Calculated properties

- MgPSbSi (I2_12_12_1, No. 24): PBEsol (remark: without LO-TO splitting) maximum zone-center phonon frequency (no LO-TO splitting) 437 1/cm
- magnesium zinc telluride MgZnTe2 (I-42d, No. 122), -1% equibiaxial strain in (110): HSE06 (remark: without LO-TO splitting) maximum zone-center phonon frequency (no LO-TO splitting) 262 1/cm
- RuPd3 (Pm-3m): PET-OMat-S (machine-learned potential) (remark: without LO-TO splitting) maximum zone-center phonon frequency (no LO-TO splitting) 207 1/cm
- intermetallic CsKIn2Pb2 (P4mm, No. 99), +2.25% [100]/[001] shear strain: HSE06 (remark: without LO-TO splitting) maximum zone-center phonon frequency (no LO-TO splitting) 126 1/cm
- Zr2Cu2Ag2InAl (P-4m2): MACE-MPA-0 (machine-learned potential) (remark: without LO-TO splitting) maximum zone-center phonon frequency (no LO-TO splitting) 245 1/cm
- intermetallic PtCu2 (Fm-3m, No. 225): EAM (force field) (remark: without LO-TO splitting) maximum zone-center phonon frequency (no LO-TO splitting) 199 1/cm
- Se3Sn4Te (R-3m, No. 166), at the lattice parameters of Pb4Se3Te: PBEsol (remark: without LO-TO splitting) maximum zone-center phonon frequency (no LO-TO splitting) 138 1/cm
- T′-lanthanum cuprate, -2.25% equibiaxial strain in (100): CHGNet 0.3.0 (machine-learned potential) (remark: without LO-TO splitting) maximum zone-center phonon frequency (no LO-TO splitting) 429 1/cm [experiment: unstrained La2CuO4 (Cmce): highest zone-centre phonon = 684 cm⁻¹ (10 K, infrared reflectance with Kramers-Kronig analysis)]
- LaSe2 (Immm): r2SCAN (remark: without LO-TO splitting) maximum zone-center phonon frequency (no LO-TO splitting) 288 1/cm
- intermetallic Mg2AuIn (Fm-3m, No. 225): LDA (remark: without LO-TO splitting) maximum zone-center phonon frequency (no LO-TO splitting) 224 1/cm
- GeNaSb (P6_3mc, No. 186): MACE-MPA-0 (machine-learned potential) (remark: without LO-TO splitting) maximum zone-center phonon frequency (no LO-TO splitting) 181 1/cm
- magnesium mercury zinc selenide Mg2HgZn2Se5 (I-4m2, No. 119): PET-MAD-S 1.6+D3(BJ) (machine-learned potential) (remark: without LO-TO splitting) maximum zone-center phonon frequency (no LO-TO splitting) 340 1/cm